First-principles data

| Crystal | Space group | System | Method | Mean atomic volume [Å³/atom] | observed |
|---|---|---|---|---|---|
| AgBSe2 | No. 122 | at 1.5 GPa | CHGNet 0.3.0+D3(BJ) (machine-learned potential) | 18 | - |
| PtSn4 | No. 68 | biaxially strained by +2% in the (001) plane | r²SCAN | 24 | unstrained PtSn4 (Ccce): volume 23.39 Å³/atom (diffraction) |
| ordered Hf0.5Ti0.5Se2 | No. 6 | - | SevenNet-0 (machine-learned potential) | 22 | - |
| ordered In0.5Ga0.5P | No. 31 | - | PBEsol | 23 | - |
| HfVO4 | No. 113 | biaxially strained by +2% in the (001) plane | PBEsol | 11 | - |
| α-Zr | No. 194 | biaxially strained by +3% in the (10-10) plane | PET-OMat-S (machine-learned potential) | 24 | unstrained Zr (P63/mmc): volume 23.28 Å³/atom (diffraction) |
| Ni4Pt2Si3 | No. 38 | [010] axis strained uniaxially by -0.5% | PBE | 13 | - |
| KFeCl3 | No. 62 | biaxially strained by +0.75% in the (010) plane | PBEsol | 23 | unstrained KFeCl3 (Pnma): volume 23.70 Å³/atom (diffraction) |
| IrCoNiSi6 | I4mm | at 12 GPa | PBE | 13 | - |
| high quartz (SiO2) | - | - | vdW-DF2 | 14 | volume 13.23 Å³/atom (diffraction) |
| CrMnSi2 | No. 4 | - | PBE | 12 | - |
| rock-salt YSb | No. 225 | - | SevenNet-l3i5 (machine-learned potential) | 30 | volume 29.28 Å³/atom (diffraction) |
| diamond cubic Sn | - | - | PBE | 37 | volume 34.19 Å³/atom (diffraction) |
| CoNi3B2 | No. 42 | - | MACE-MPA-0 (machine-learned potential) | 9 | - |
| MgNiSe2 | No. 8 | - | PET-OMat-S (machine-learned potential) | 22 | - |
| TiTaSi4 | No. 38 | - | PBEsol | 14 | - |